We ran HSE06+BSE on Tl3VO4 in Imm2, No. 44 and found that its binding energy of the lowest direct exciton is 0.501 eV, its energy of the lowest bright exciton is 2.956 eV and its refractive index at 589 nm with excitons is 2.687.
We ran G0W0+BSE on fluorite CaF2 (-2.25% uniaxial strain along [111], other dimensions held) and found that its binding energy of the lowest direct exciton is 1.307 eV, its energy of the lowest bright exciton is 9.889 eV and its refractive index at 589 nm with excitons is 1.526. Experimentally, unstrained CaF2 (Fm-3m) has an exciton binding energy of 1 eV (single crystal, from exciton peak to conduction band bottom, spectra accuracy about 0.6 eV, X-ray emission/quantum yield spectra). Experimentally, unstrained CaF2 (fluorite, Fm-3m) has a refractive index of 1.43 (at 1000 nm).
We ran HSE06+BSE on ε-MoO3 and found that its binding energy of the lowest direct exciton is 1.177 eV, its energy of the lowest bright exciton is 2.999 eV and its refractive index at 589 nm with excitons is 2.449. In experiments on MoO3 (Pnma), the refractive index is 2.3.
We ran HSE06+BSE on ScAgF4 in P4/mmm and found that its binding energy of the lowest direct exciton is 1.671 eV and its refractive index at 589 nm with excitons is 1.698.
We ran HSE06+BSE on delafossite CuAlO2 in R-3m, No. 166 (+3% biaxial strain in the (10-10) plane) (remark: doubtful: the reference from which the result counts may be unsound) and found that its binding energy of the lowest direct exciton is 0.832 eV.
We ran HSE06+BSE on IF3 in Cmc21, No. 36 and found that its binding energy of the lowest direct exciton is 1.758 eV.
When Li2O in Fm-3m, No. 225 (+1.6% uniaxial strain along [110]) is calculated with HSE06+BSE, the binding energy of the lowest direct exciton is 0.963 eV, the energy of the lowest bright exciton is 6.062 eV and the refractive index at 589 nm with excitons is 1.835. When unstrained Li2O (Fm-3m) is measured, the refractive index is 1.644 (at 589 nm, handbook value).
When Ba3SrTa2O9 in P-3m1, No. 164 is calculated with HSE06+BSE, the binding energy of the lowest direct exciton is 0.748 eV, the energy of the lowest bright exciton is 4.569 eV and the refractive index at 589 nm with excitons is 2.144.